DFT results

| Compound | Symmetry | System | Theory | Remark | Result | experiment |
|---|---|---|---|---|---|---|
| rhombohedral AgHF₂ | R-3m | - | DFT (PBE) | - | computed smallest direct gap 1.536 eV | - |
| cubic NaAgO | F-43m | (1 1 0) slab, 10.1-Å-thick slab | PBE+D3(BJ) | doubtful: it includes the strain energy of another functional's geometry | surface energy 0.53 J/m2 | - |
| Ni3Al4 | C2/m | (001) surface, 4.5 Å film | vdW-DF2 | doubtful | density of states within about 0.2 eV of the Fermi level 0.569 states/eV per atom | - |
| Mn2Fe3 | - | (100) film, about 10 Å thick ({211} on the underlying cubic axes), with Co for the outermost Mn | DFT-LDA | doubtful: the cells may be in different spin or electronic states, so their differences needn't come from the stated change | work function 4.97 eV | - |
| chalcopyrite CuAlS2 | I-42d | (110) surface, 7.4 Å film | DFT-LDA | - | computed band gap 1.84 eV | bulk CuAlS2 (I-42d): band gap = 3.49 eV (300 K, optical) |
| LiAsF6 | R-3 | neutral F interstitial, 32-atom cell, from the pure elements | DFT (PBEsol) | - | formation energy 1.46 eV | - |
| rhombohedral GaAl₃PAs₃ | R3m | (11-20) slab, 6.0-Å-thick slab | PBE+D3(BJ) | - | ionization energy 5.24 eV | - |
| diamond (C) | - | - | HSE06 hybrid DFT | - | computed band gap 5.33 eV | band gap = 5.47 eV (diamond II) |
| β-Si₃N₄ | - | neutral N vacancy defect (Vac(N)) (site 2 of 2), 28-atom host supercell, Si-rich regime | PBE+D3 | doubtful: it includes the strain energy of another functional's geometry | formation energy 3.43 eV | - |
| cubic Al₄As₃P | P-43m | neutral Al on the P site (Al(P)), simulation box of 64 atoms | DFT (PBEsol) | - | computed widest gap near the Fermi level 0.390 eV; computed gap between filled and empty levels 0.000 eV | - |
| orthorhombic Hf₃WO₈ | Cmmm | (0 1 0) slab, 6.9-Å-thick slab | DFT (PBE) | - | work function 3.26 eV | - |
| orthorhombic HfZrTiGeO₈ | P222 | - | r2SCAN meta-GGA | doubtful | mean electron effective mass 2.65 m_e | - |
| YAl2N3 | P-3m1 | (10-10) surface, 10.8 Å film | r2SCAN meta-GGA | - | work function 3.73 eV | - |
| monoclinic NiPO₃ | C2/m | freestanding sheet, 1L | HSEsol | not the ground state; doubtful: the step to a band edge, which was taken from another method's bands, may not hold here | computed band gap 3.69 eV | - |
| tetragonal In₂AlSb₃ | I-4m2 | (1 0 0) slab, 6.8-Å-thick slab | DFT (PBEsol) | - | ionization energy 4.68 eV | - |
| Si6C5Ge | Pmm2 | - | DFT (PBEsol) | - | volume 11.6 Å³/atom | - |
| PdSe2 | Pa-3 | (010) surface, 9.4 Å film | DFT (PBE) | - | work function 4.65 eV | PdSe2 (puckered pentagonal layered, Pbca): work function = 4.88 eV (film, 20 layers, Kelvin probe force microscopy) |
| trigonal Ga₄TeSe₃ | P3m1 | neutral Se on the Te site (Se(Te)), simulation box of 32 atoms | PBE0@PBE | - | computed widest gap near the Fermi level 1.813 eV; computed gap between filled and empty levels 1.813 eV | - |
| InAl4N5 | R3m | - | DFT (PBEsol) | - | lattice constant a 3.173 Å; lattice constant c 39.28 Å | - |
| tetragonal VCr₂O₆ | P4₂/mnm | - | rSCAN | - | net magnetic moment 0.56 μB/atom | - |
| orthorhombic Mn₂Co₂AlIn₃ | Fmmm | - | DFT (PBE) | - | formation energy 0.15 eV/atom | - |
| triclinic SnGeSi₂O₈ | P-1 | - | SCAN | - | mean electron effective mass 0.33 m_e | - |
| NaAlSi | P4/nmm | neutral H interstitial, under +0.75% of biaxial strain in the (001) plane, 24-atom cell, from the pure elements | DFT (PBEsol) | - | formation energy 0.43 eV | - |
| orthorhombic CoNiSi₂ | Pmn2₁ | (1 0 0) slab, 6.3-Å-thick slab | DFT-LDA | - | density of states within about 0.2 eV of the Fermi level 0.511 states/eV per atom | - |